Calculated properties

Calculations on Ni6PdFe (P4/mmm) with DFT-PBEsol yield a bulk modulus of 222 GPa.
Calculations on Ir2FeNb (P4/mmm) with MACE-MPA-0 (machine-learned potential) yield a bulk modulus of 278 GPa.
Calculations on ScBiIn2O6 (P-6m2) with SevenNet-l3i5 (machine-learned potential) yield a bulk modulus of 137 GPa.
With PET-OMat-S (machine-learned potential), we obtain for SnSi5 (R32) a bulk modulus of 74 GPa.
With SevenNet-0 (machine-learned potential), we obtain for Rb2MgZn2S4 (C2/m) a bulk modulus of 30 GPa.
With PET-OMat-S (machine-learned potential), we obtain for CuPdRhZr (Pmmm) a bulk modulus of 170 GPa.
With EAM (force field), we obtain for AuCo5 (Cmmm) a bulk modulus of 173 GPa.
With PET-OMat-S (machine-learned potential), we obtain for Ga2CdS2Se2 (P1) a bulk modulus of 34 GPa.
With DFT-PBEsol, we obtain for CsGaSe2 (C2/c) a bulk modulus of 14 GPa.
With DFT-r2SCAN, we obtain for Au3InO6 (P-1) a bulk modulus of 117 GPa.
With DFT-HSE06, we obtain for Hf4Si2GeZn (P-6m2) a bulk modulus of 107 GPa.
Calculations on SnAuAgO2 (C2/c) (on the lattice of AgAuPbO2) with MACE-MPA-0 (machine-learned potential) yield a bulk modulus of 25 GPa.
Calculations on MgAgP (P4/nmm) with DFT-r2SCAN yield a bulk modulus of 85 GPa.
Calculations on Co3WMo (Cc) with PET-OMat-S (machine-learned potential) yield a bulk modulus of 253 GPa.
Calculations on Al2MnV (P4/mmm) with DFT-PBEsol yield a bulk modulus of 141 GPa.
With DFT-HSE06, we obtain for TiZrHf2N4 (Pmmm) a bulk modulus of 283 GPa.
With SevenNet-l3i5 (machine-learned potential), we obtain for Co4Mn3Si (P4/mmm) (remark: doubtful: it relaxed to a cell whose proportions differ from the given one's by over 8%) a bulk modulus of 162 GPa.
With SevenNet-0 (machine-learned potential), we obtain for Pb2CaS3 (P-3m1) a bulk modulus of 52 GPa.
With SOGGA11, we obtain for yttrium titanium tantalum oxide (YTiTaO6) (P-31c) a bulk modulus of 141 GPa.
With DFT-r2SCAN, we obtain for chromium dinitride (CrN2) (P6_3/mmc) a bulk modulus of 350 GPa. In experiments on it, the bulk modulus is 286 GPa (in situ high-pressure X-ray diffraction).
With EAM (force field), we obtain for Fe2CoPt2Ni (P4mm) a bulk modulus of 187 GPa.
With PET-OMAD-S (machine-learned potential), we obtain for AuPbAs (P213) a bulk modulus of 74 GPa.
With PET-OMAD-S (machine-learned potential), we obtain for W3TiS6Se2 (R-3m) a bulk modulus of 74 GPa.
Calculations on Ni3Nb (P6_3/mmc) with SevenNet-l3i5 (machine-learned potential) yield a bulk modulus of 205 GPa.